Simulation summary

1T-HfSe₂ (applied [1-100]–[11-20] shear of +3.6%) was studied in LDA+SOC (remark: doubtful: the gap is so narrow that the bands may be crossed or inverted), where its computed band gap equals 0.0 eV. When unstrained HfSe2 (CdI2 type, P-3m1) is measured, the band gap is 1.13 eV (indirect, optical absorption). Within HSE06, BaPdO₃ (No. 186) is found to have a computed band gap of 3.5 eV. Within HSE03, ordered Ge₀.₉Si₀.₁ (No. 82) is found to have a computed band gap of 0.7 eV. Within DSH, ordered Ga₀.₂₅Al₀.₇₅N (No. 156) (+0.75% uniaxial strain parallel to [0001]) is found to have a computed band gap of 5.3 eV. In the lab, Ga0.25Al0.75N (alloy, wurtzite, P63mc) shows a band gap of 5.25 eV (film, 300 K, deep-UV photoluminescence). Ca2PbSb2 (Immm) was studied in BEEF-vdW, where its computed band gap equals 0.0 eV. Within DD-r2SCANH+SOC, Li₅InO₄ (No. 12) is found to have a computed band gap of 4.7 eV. Within SCAN, fcc Ca (Fm-3m) (+3% uniaxial strain along [111]) is found to have a computed band gap of 0.0 eV. In the lab, unstrained Ca (fcc, Fm-3m) shows a band gap of 0 eV (a metal, no gap). Within r2SCAN+rVV10, BaCrNiAs₂ (No. 119) (remark: doubtful) is found to have a computed band gap of 0.0 eV. Ba₂MgSb₂ (No. 36) was studied in DD-r2SCANH, where its computed band gap equals 1.5 eV. MgGeP2 (I-42d) was studied in HSE06, where its computed band gap equals 2.1 eV. As measured, MgGeP2 (sphalerite, F-43m) has a band gap of 2.0 eV. Within HSE12, KLiTlSb (No. 160) is found to have a computed band gap of 0.7 eV. Within optB88-vdW, Pd₃Pt₃Ag₂ (No. 12) is found to have a computed band gap of 0.0 eV.